We ran HISS on Fe1 Ga1 Mn2 (P4/mmm) (remark: doubtful: it relaxed to a cell whose proportions differ from the given one's by over 8%) and found that its theoretical bandgap is 0.00 eV. When P3 Sb1 Si1 Sn1 Zn2 (P1) is calculated with HSE06 hybrid DFT, the highest Γ-point phonon frequency of the simulation cell is 459.2 cm^-1 and the formation energy referenced to the I$\bar{4}$ phases of Zn$_{2}$SnSiP$_{4}$ and Zn$_{2}$SnSiSb$_{4}$ is 39.07 meV atom⁻¹. We ran SOGGA on Al1 Pt3 Zn2 (Cmmm) and found that its near-Fermi-level density of states (DOS, window half-width ≈ 0.2 eV) is 0.275 states/eV per atom. We ran DFT-LDA on Ag1 F6 Ga1 Sn1 (P312) (under biaxial strain of -1% in the (11$\bar{2}$0) plane) and found that its energy difference ΔE with respect to the unstrained lattice is 0.045 meV atom⁻¹ and its mean biaxial stress (tension positive) is -0.073 GPa. When 1T-VSe2 (P-3m1) (-0.8% biaxial strain in the (0001) plane) is calculated with r2SCAN+D3(BJ)+SOC, the net spin moment is 0.36 μ_B/atom. When Co1 Zr2 (I4/mcm) is calculated with r2SCAN meta-GGA, the near-Fermi-level density of states (DOS, window half-width ≈ 0.2 eV) is 1.044 states/eV per atom. When Au1 Bi1 O1 Te1 (Cmme) (P = 4.5 GPa) is calculated with HSE06 hybrid DFT, the lattice constant a is 5.658 Å, the b-axis lattice constant is 5.706 Å, the cell parameter along the c axis is 10.20 Å, the volumetric mass density is 11.08 g/cm3, the average nearest-neighbour interatomic distance is 2.492 Å and the minimum distance from O to its nearest neighbors is 2.341 Å. We ran DFT (PBEsol) on As1 Ca1 Mo1 O6 (P312) (fixed BaMoAsO$_{6}$ cell) (remark: without LO-TO splitting) and found that its highest optical phonon frequency at Γ is 679 cm^-1. We ran r2SCAN meta-GGA on B1 Mg3 N3 (P4/mmm) (remark: without LO-TO splitting) and found that its highest optical phonon frequency at Γ is 1778 cm^-1. We ran HSE06 hybrid DFT on Cs3 F1 O4 S1 (P$\bar{4}$3m) (remark: without LO-TO splitting) and found that its highest optical phonon frequency at Γ is 1090 cm^-1. When Ba2 Bi1 K1 O5 (Immm) (under biaxial strain of -3% in the (010) plane) is calculated with r2SCAN+D3(BJ), the relative permittivity ε$_{r}$ (electronic contribution, averaged over directions) is 3.886 and the long-wavelength index of refraction (isotropic average) is 1.971. When As1 Cs4 Na2 P1 (P$\bar{6}$m2) is calculated with DFT (PBEsol), the cell volume per atom is 37.9 Å³/atom. When KHS (P21/m) is calculated with HSE12, the theoretical E$_{g}$^dir is 4.744 eV. When Y2CS (R-3m) is calculated with HSE06 hybrid DFT, the theoretical bandgap is 0.43 eV. We ran r2SCAN meta-GGA on Ga1 In3 S2 Se4 (Cm) and found that its volumetric mass density is 4.080 g/cm3, its average nearest-neighbour interatomic distance is 2.409 Å, its lattice constant a is 13.62 Å, its b-axis lattice constant is 7.457 Å, its cell parameter along the c axis is 7.285 Å and its cell angle beta (conventional cell) is 119.1 deg. We ran HSE06 hybrid DFT on Ca1 In2 O4 (P2$_{1}$/m) and found that its cell volume per atom is 14.2 Å³/atom. When W2O2ClF5 (C2/m) is calculated with r2SCAN+rVV10, the cell volume per atom is 13.8 Å³/atom. When S1 Te2 (Fmmm) is calculated with vdW-DF3-opt2 (remark: doubtful), the near-Fermi-level density of states (DOS, window half-width ≈ 0.4 eV) is 0.503 states/eV per atom. We ran MACE-MPA-0 (machine-learned potential) on Co2 Cu1 Nb3 (P$\bar{3}$m1) ([11$\bar{2}$0] axis strained uniaxially by +1%) and found that its cell volume per atom is 14.6 Å³/atom. We ran MACE-MPA-0 (machine-learned potential) on Ba2 Bi1 Lu1 O6 (Fm$\bar{3}$m) and found that its cell volume per atom is 16.0 Å³/atom. We ran DFT-LDA on Al4 As2 N1 P1 (P$\bar{4}$2m) (under biaxial strain of -2% in the (001) plane) and found that its near-Fermi-level density of states (DOS, window half-width ≈ 0.2 eV) is 0.052 states/eV per atom. When pyrochlore Ca$_{2}$Ta$_{2}$O$_{7}$ ([111] axis strained uniaxially by -1.5%) is calculated with r2SCAN meta-GGA, the wavenumber of the lowest-lying optical phonon at the Brillouin zone centre (negative if imaginary) is 46.55 cm^-1, the relative permittivity ε$_{r}$ (electronic contribution, averaged over directions) is 4.485, the long-wavelength index of refraction (isotropic average) is 2.118 and the birefringence n$_{∥}$ − n$_{⊥}$ relative to the optic axis is -0.009. We ran r2SCAN+rVV10 on SnP (C2/m) (remark: without LO-TO splitting) and found that its highest optical phonon frequency at Γ is 320 cm^-1. In the lab, MgSiO3 (clinoenstatite, P21/c) shows a refractive index of 1.654 (at 589 nm). In the lab, MgSiO3 (enstatite, Pbca) shows a size of the birefringence of 0.01 (at 589 nm). We ran DFT (PBEsol) on MgSiO3 (R3c) and found that its long-wavelength index of refraction (isotropic average) is 1.844 and its birefringence n$_{∥}$ − n$_{⊥}$ relative to the optic axis is 0.006. Experimentally, HfSi (Pnma) has a = 6.889, b = 3.772, c = 5.223 Å (diffraction, on the paper's own axes). Experimentally, unstrained HfSi (FeB type, Pnma) has a density of 10.27 g/cm³. When FeB-type HfSi (under biaxial strain of +1.5% in the (100) plane) is calculated with r2SCAN meta-GGA, the lattice constant a is 6.785 Å, the b-axis lattice constant is 3.830 Å, the cell parameter along the c axis is 5.304 Å, the volumetric mass density is 9.953 g/cm3, the average nearest-neighbour interatomic distance is 2.598 Å and the minimum distance from Si to its nearest neighbors is 2.484 Å. We ran optB86b-vdW on Hf1 S1 Se3 Sn1 (Cm) (remark: doubtful: it includes the strain energy of another functional's geometry) and found that its ΔE$_{f}$ is -0.94 eV atom⁻¹. In the lab, GaN (P63mc) shows a formation enthalpy of -0.85 eV/atom. We ran optB88-vdW on cubic GaN (remark: doubtful: it includes the strain energy of another functional's geometry) and found that its ΔE$_{f}$ is -0.55 eV atom⁻¹. We ran HSE06 hybrid DFT on C15 NbCr$_{2}$ (Fd$\bar{3}$m) ([110] axis strained uniaxially by -2.4%) and found that its wavenumber of the lowest-lying optical phonon at the Brillouin zone centre (negative if imaginary) is 196.4 cm^-1. When Mg4 O5 Zn1 (I4/m) (under biaxial strain of +0.5% in the (100) plane) is calculated with DFT-LDA, the energy difference ΔE with respect to the unstrained lattice is 0.503 meV atom⁻¹ and the mean biaxial stress (tension positive) is 1.751 GPa. When Al1 Mo3 Pd1 Ti3 (R3) is calculated with DFT (PBEsol), the single-crystal elastic constant C33 is 281.3 GPa, the single-crystal elastic constant C44 is 98.89 GPa, the Hill-averaged Poisson ratio is 0.306, the polycrystalline P-wave velocity is 6.271 km/s, the transverse sound velocity v$_{t}$ of the polycrystalline aggregate is 3.314 km/s and the elastic Debye temperature θ$_{D}$ is 444.7 K. When Cu2ZnSiS2Se2 (Fmm2) (at 2 GPa) is calculated with r2SCAN meta-GGA (remark: without LO-TO splitting), the highest optical phonon frequency at Γ is 471 cm^-1. When Ge1 Si3 Ti1 W1 (C2) is calculated with DFT (PBEsol), the electron-phonon resistivity at 300 K is 30.4 μΩ cm.